{"formula": "CuAu-type copper indium sulfide", "case": "antimony atom occupying an indium lattice site, 1 in 8", "xc": "HSE", "calculated maximum bandgap in the neighbourhood of the Fermi energy [eV]": 1.336, "calculated energy of the lowest unoccupied state relative to the highest occupied state [eV]": 1.336, "experiment": "undoped CuInS2 (chalcopyrite): band gap = 1.5 eV (direct, rounded value)"}
{"formula": "RbK₂Ag₃Sb₂", "sg": "No. 166", "xc": "GGA-PBEsol", "calculated maximum bandgap in the neighbourhood of the Fermi energy [eV]": 1.074, "calculated energy of the lowest unoccupied state relative to the highest occupied state [eV]": 1.074}
{"formula": "InGaO₃ II", "case": "sulfur atom occupying an oxygen lattice site (4-fold site), 1 in 18", "xc": "HSE", "calculated maximum bandgap in the neighbourhood of the Fermi energy [eV]": 2.716, "calculated energy of the lowest unoccupied state relative to the highest occupied state [eV]": 2.716, "experiment": "undoped InGaO3 (β-Ga2O3 type, C2/m): band gap = 3.3 eV (approximate)"}
{"formula": "CsCl₂", "sg": "No. 139", "case": "neutral chlorine-site vacancy (6-fold site), 30-atom cell", "xc": "B1WC", "calculated maximum bandgap in the neighbourhood of the Fermi energy [eV]": 2.087, "calculated energy of the lowest unoccupied state relative to the highest occupied state [eV]": 2.087, "total spin magnetic moment of the cell [μ_B]": 1, "highest spin moment of any atom [μ_B]": 0.472}
{"formula": "MgO₂ (magnesium peroxide)", "sg": "No. 205", "case": "indium atom occupying a magnesium lattice site, 25% In", "xc": "rev-vdW-DF2", "remark": "doubtful", "calculated maximum bandgap in the neighbourhood of the Fermi energy [eV]": 1.313, "experiment": "MgO2 (Pa-3): optical gap = 4.41 eV (nanostructure, UV-Vis absorption)"}
{"formula": "PtPbBi₆I₁₂", "sg": "No. 148", "xc": "HSE06+D3(BJ)", "calculated maximum bandgap in the neighbourhood of the Fermi energy [eV]": 1.778, "calculated energy of the lowest unoccupied state relative to the highest occupied state [eV]": 1.778}
{"formula": "Ca₂SnTe₃", "sg": "No. 71", "case": "bismuth atom occupying a tin lattice site, 11.1% Bi", "xc": "HSE", "calculated maximum bandgap in the neighbourhood of the Fermi energy [eV]": 1.211, "calculated energy of the lowest unoccupied state relative to the highest occupied state [eV]": 0.000}
{"formula": "Sr₂MgPoO₆", "sg": "No. 12", "case": "bismuth atom occupying a polonium lattice site, 1 in 4", "xc": "DFT-LDA", "calculated maximum bandgap in the neighbourhood of the Fermi energy [eV]": 1.055, "calculated energy of the lowest unoccupied state relative to the highest occupied state [eV]": 0.000}
{"formula": "LiLa₂AuO₂Te₂", "sg": "No. 115", "case": "sulfur atom occupying an oxygen lattice site (site 2 of 2), 1 in 8", "xc": "DD-RSH-CAM+SOC", "calculated maximum bandgap in the neighbourhood of the Fermi energy [eV]": 2.190, "calculated energy of the lowest unoccupied state relative to the highest occupied state [eV]": 2.190}
{"formula": "Al₁₁RhO₁₈", "sg": "No. 8", "case": "close pair", "xc": "DD-RSH-CAM", "calculated maximum bandgap in the neighbourhood of the Fermi energy [eV]": 7.486, "calculated energy of the lowest unoccupied state relative to the highest occupied state [eV]": 7.486}
{"formula": "ZnSnSb₂ (zinc tin antimonide)", "sg": "No. 122", "case": "silicon atom occupying a tin lattice site, 1 in 8", "xc": "HISS", "calculated maximum bandgap in the neighbourhood of the Fermi energy [eV]": 0.815, "calculated energy of the lowest unoccupied state relative to the highest occupied state [eV]": 0.815, "experiment": "undoped ZnSnSb2 (I-42d): band gap = 0.4 eV"}
{"formula": "Cd₂ZnS₃", "sg": "No. 31", "case": "neutral zinc antisite on the cadmium site (site 2 of 2), 24-atom cell", "xc": "HSE", "calculated maximum bandgap in the neighbourhood of the Fermi energy [eV]": 2.182, "calculated energy of the lowest unoccupied state relative to the highest occupied state [eV]": 2.182}